DFT results

[r²SCAN] TaFeSi in Pnma, no. 62, spin-paired calculation: density ρ = 11.14 g/cc, cohesive energy E_c = 6.24 eV atom⁻¹, total DOS at the Fermi energy = 0.71 per eV per atom
[PBE] PrOs2Si2 in I4/mmm, no. 139: average volume per atom = 17.7 Å³/atom; vs experimental value: volume = 17.20 Å³/atom (diffraction)
[HSE06] AgMgAlF6 in Imma, no. 74: theoretical minimum direct energy gap = 4.97 eV
[HSE06] RbHgF3 in P4/mmm, no. 123: E_f = -2.05 eV atom⁻¹
[PBEsol] Ca3CdSn2 in P4/mmm, no. 123: theoretical VBM–CBM gap = 0.00 eV
[PBEsol] La(CN2)I in P2_1/m, no. 11, compare: mixture: DFT energy gap at the PBEsol level = 2.47 eV
[r²SCAN] Mn4Ni2RhPd in I4/mmm, no. 139: maximum atomic magnetic moment μ_max = 3.83 μB, spontaneous magnetization = 0.00 T, magnitude of the spin polarization at the Fermi level = 0.0 %, energetic preference for ferromagnetism over the lowest-lying alternative ordering = -29 meV per magnetic atom
[r²SCAN+rVV10] Tl2CdGeTe4 in I-42m, no. 121: bulk modulus B = 27 GPa